lanthanum copper oxide (LaCuO3) in Pnma by r2SCAN+U → volume 11.6 Å³/atom; vs experimental value: LaCuO3 (P4/mmm): volume 11.59 Å³/atom (diffraction)
Fe-Co-Al compound FeCo6Al5 in Cmmm by r²SCAN → density 6.60 g/cm³, energy above competing phases 31 meV/atom, cohesive energy 4.71 eV/atom, states at Fermi level 0.31 per eV per atom